First-principles data

MACE-MPA-0 (machine-learned potential) gives TiMo₃Al₂C₂ [P3m1] ([0001] axis strained uniaxially by -1%) an energy relative to the unstrained cell of 1.037 meV/atom and a uniaxial stress, positive in tension of -2.436 GPa.
DFT-PBE predicts that w-BN [P6₃mc] (biaxial ε∥ = -3%, (10-10) plane) has a volume of 6 Å³ per atom. When unstrained BN (F-43m) is measured, the volume is 5.91 Å³/atom (diffraction).
DFT-r2SCAN gives LiGaSiO₄ [I2₁2₁2₁] (at a pressure of 3 GPa) (remark: doubtful) a hole mass (harmonic mean over directions) of 4.040 m_e.
DFT-PBE gives Sc2GaN3 [Immm] (at 5 GPa) a lowest optical phonon at the zone centre (negative if imaginary) of 111.0 cm⁻¹, a mean electronic relative permittivity of 9.741 and a long-wavelength refractive index (mean over directions) of 3.121.
AM05 gives TiTaCu₆ [Pmm2] a formation energy of 0.0 eV per atom.
PBE+D3(BJ) predicts that BiSeBr [Pnma] has a volume of 29 Å³ per atom.
PET-MAD-S 1.6 (machine-learned potential) predicts that InBSb₂ [R3m] has a volume of 26 Å³ per atom.
DFT-PBE predicts that wurtzite BP [P6₃mc] has a transverse speed of sound in a polycrystal of 7.417 km/s and an elastic Debye temperature of 1064 K. In the lab, BP (F-43m) shows a Debye temperature of 985 K.
DFT-r2SCAN gives Ta5Nb [P2/m] a lattice constant a of 2.866 Å, a lattice constant b of 4.677 Å, a lattice constant c of 8.103 Å, a density of 15.26 g/cm³, a mean distance to the nearest neighbour of 2.850 Å and a β of the conventional cell of 90.11 °.
DFT-r2SCAN predicts that ordered InSb₀.₄As₀.₆ [C2] has a density of 5.575 g/cm³, a mean distance to the nearest neighbour of 2.687 Å, a lattice constant a of 14.03 Å, a lattice constant b of 6.292 Å, a lattice constant c of 9.924 Å and a β of the conventional cell of 134.9 °.
CHGNet 0.3.0+D3(BJ) (machine-learned potential) predicts that Ta2O5 [Pmmn] (-1% biaxial strain in the (100) plane) has a volume of 14 Å³ per atom. Measurements on unstrained Ta2O5 (Pmmm) find a volume of 12.73 Å³/atom (diffraction).
DFT-HSE06 predicts that ordered Sc₀.₇₅Al₀.₂₅N [R-3m] has a theoretical smallest direct gap of 2.654 eV.
DFT-PBEsol gives ordered Sn₀.₂₅Si₀.₇₅O₂ [C2] (at a pressure of 3 GPa) a mean electron effective mass of 0.61 electron masses.
GW (G₀W₀@PBEsol) gives anatase TiO2 [I41/amd] (+2.4% biaxial strain in the (001) plane, other dimensions held) a theoretical band gap of 3.4 eV. When unstrained TiO2 (anatase, I41/amd) is measured, the band gap is 3.2 eV (bulk).
DFT-PBEsol gives Cd₂V₂O₇ [Fd-3m] a lowest optical phonon at the zone centre (negative if imaginary) of -377.9 cm⁻¹, a mean electronic relative permittivity of 12.11, a long-wavelength refractive index (mean over directions) of 3.479 and a birefringence (extraordinary less ordinary index) of 0.000.
MEAM (force field) predicts that PdNi₆ [R-3] (+0.75% shear deformation between [1-100] and [0001]) has an energy relative to the unstrained cell of 0.140 meV/atom and a shear stress of 0.517 GPa.
DFT-PBEsol predicts that a sheet of GaSbSeTe2 (remark: doubtful: the gap is so narrow that the bands may be crossed or inverted) has a theoretical band gap of 0.1 eV.
DFT-PBEsol gives ordered CdSe₀.₇₅S₀.₂₅ [Pm-3m] (biaxial ε∥ = +2%, (001) plane) a theoretical band gap of 0.0 eV.
r2SCAN+rVV10 gives Mg₃SSeTe [P3m1] a mean electron effective mass of 0.23 electron masses.
WC predicts that W2MoO9 [Cmmm] (remark: doubtful: it includes the strain energy of another functional's geometry) has a formation energy of -2.1 eV per atom.
PET-OMat-S (machine-learned potential) gives Ag5PS4I2 [Amm2] (+2% biaxial strain in the (001) plane) a volume of 25 Å³ per atom.
PBE+D3 gives In₆N₅P [P3m1] a volume of 17 Å³ per atom.
DFT-PBE gives Ru₂NiAgAl₄ [R-3m] a density of states within about 0.2 eV of the Fermi level of 0.519 states/eV per atom.
DFT-PBE gives ordered Cd₀.₅Zn₀.₅S [P-4m2] (lattice parameters set to CdZnSe₂ values) a theoretical band gap of 0.9 eV.
DFT-PBE predicts that Fe₇Ni [C2/m] ([100] axis strained uniaxially by +1.6%) has a density of states within about 0.2 eV of the Fermi level of 0.874 states/eV per atom, a spin polarisation near the Fermi level of -4.24 %, a largest spin moment on one atom of 2.526 μB, an energy relative to the unstrained cell of 2.057 meV/atom and a uniaxial stress, positive in tension of 3.812 GPa.
PBE+D3(BJ) predicts that In4TeSe2S [P3m1] has a volume of 30 Å³ per atom.
DFT-PBEsol predicts that ZrGeO₄ [I-4m2] has a volume of 12 Å³ per atom. Experiment gives ZrGeO4 (I41/a) a volume of 10.41 Å³/atom (diffraction).
PET-OMat-S (machine-learned potential) gives YScN₂ [Cm] a shear modulus (Hill average) of 126.0 GPa, a Young's modulus (Hill average) of 302.2 GPa, a Poisson's ratio (Hill average) of 0.199, a longitudinal speed of sound in a polycrystal of 8.108 km/s, a transverse speed of sound in a polycrystal of 4.968 km/s and an elastic Debye temperature of 691.5 K.
rigid-ion Morse (force field) predicts that ordered Zr₀.₂₅Ti₀.₇₅O₂ [C222] ([001] axis strained uniaxially by -0.8%) has an energy relative to the unstrained cell of 0.550 meV/atom and a uniaxial stress, positive in tension of -1.761 GPa.
AM05 gives Ga₆AlP₃As₄ [R3m] ([11-20] axis strained uniaxially by -1.5%) a hole mass (harmonic mean over directions) of 0.177 m_e.
DFT (LDA) predicts that ordered CdSe₀.₅Te₀.₅ [P3m1] (biaxial ε∥ = +2.4%, (0001) plane) has a volume of 31 Å³ per atom.
DFT-PBE gives TiFeIr₂B₂ [Amm2] a largest spin moment on one atom of 1.110 μB.